Calculated properties

compound; symmetry; case; method; result; measured
SrGeSeO6; No. 149; -; SevenNet-l3i5 (machine-learned potential); bulk modulus 103 GPa; -
perovskite KMgF3; -; +2.25% shear strain between [001] and [110]; GGA-PBEsol; "lowest optical phonon frequency at Γ (imaginary shown as negative) 139.2 1/cm; mean phonon thermal conductivity κph at a temperature of 300 K 6.050 W/m-K; Tr(κL)/3 at 300 K with zero isotopic mass variance 6.099 W/m-K"; unstrained KMgF3 (Pm-3m): thermal conductivity 10 W/(m K) (295 K)